{"formula": "FeCo2NiPd", "sg": "P-1", "case": "P-1 configuration, 80% heteroatomic pairs", "xc": "PET-OMat-S (machine-learned potential)", "volume [Å³ per atom]": 12.0}
{"formula": "Cs2KTiF6", "sg": "Fm-3m", "case": "-1.5% (111) biaxial strain", "measured": "unstrained Cs2KTiF6 (Fm-3m): volume 18.93 Å³/atom (diffraction)", "xc": "PBEsol", "volume [Å³ per atom]": 18.3}
{"formula": "Sr2Pd4As3", "sg": "I-4m2", "case": "-0.5% (001) biaxial strain", "xc": "r2SCAN", "volume [Å³ per atom]": 20.8}
{"formula": "Fr3RbBrCl3", "sg": "Amm2", "xc": "r2SCAN", "volume [Å³ per atom]": 44.7}
{"formula": "MgAg2SiTe3S", "sg": "P1", "xc": "HSE06", "volume [Å³ per atom]": 28.7}
{"formula": "WPtGe", "sg": "Pnma", "xc": "PET-OMat-S (machine-learned potential)", "volume [Å³ per atom]": 15.6}
{"formula": "ZnAlSbSe", "sg": "R3m", "xc": "PBEsol", "volume [Å³ per atom]": 26.0}
{"formula": "Pb2NbO4", "sg": "I4/mmm", "xc": "r2SCAN", "volume [Å³ per atom]": 15.1}